DFT results

PBEsol run on Cd1 Pb1 Se4 Zn1 [I-4] finished: formation energy = -0.35 eV per atom
HSE06+BSE run on B2 Ge1 Hg1 O6 [R-3], -0.75% biaxial strain in the (11-20) plane finished: refractive index at λ = 589 nm from the Bethe–Salpeter equation = 1.992
r²SCAN run on SrAg2SnS3Se [P21] finished: calculated density = 4.989 g/cm3, average nearest-neighbor distance = 2.529 angstrom, unit cell dimension a = 6.959 angstrom, lattice constant b = 7.221 angstrom, unit-cell parameter c = 7.911 angstrom, conventional unit-cell parameter β = 90.13 °
revTPSS run on B1 lanthanum nitride finished: volume = 18.5 Å³ per atom [expt.: volume 18.50 Å³/atom (diffraction)]
HSE06 run on Ni1 Pd1 Pt2 Zr4 [P1], P1 order with 56% unlike pairs (remark: doubtful: it includes the strain energy of another functional's geometry) finished: E − E(Pm ordering) = -2.466 meV/atom
PBEsol run on Ir1 O6 Pt1 Sr2 [P-3m1] finished: electronic DOS in a window of about ±0.2 eV centered on the Fermi energy = 0.715 states/eV per atom
PBEsol run on Cr2 La3 N6 [I4/mmm], spins ferromagnetic finished: electronic DOS in a window of about ±0.4 eV centered on the Fermi energy = 0.569 states/eV per atom, near-EF spin polarization = 27.91 %, largest atomic spin magnetic moment = 0.441 Bohr magnetons
PBEsol run on Ag3 Sr1 [P63/mmc] finished: frequency of the lowest Γ-point optical mode (negative values denote imaginary frequencies) = 43.74 cm-1